First-principles data

crystal & space group & case & theory & theoretical direct gap Eg,dir [eV] & measured \\
\hline
gamma-AlH₃ & - & under biaxial strain of -1.5% in the (010) plane & HSE06@PBE & 4.573 & unstrained AlH3 (R-3c): optical gap 3.72 eV (powder, UV-vis diffuse reflectance absorption edge) \\
CaTeO₃ & P2₁/m & - & r2SCANh & 3.891 & - \\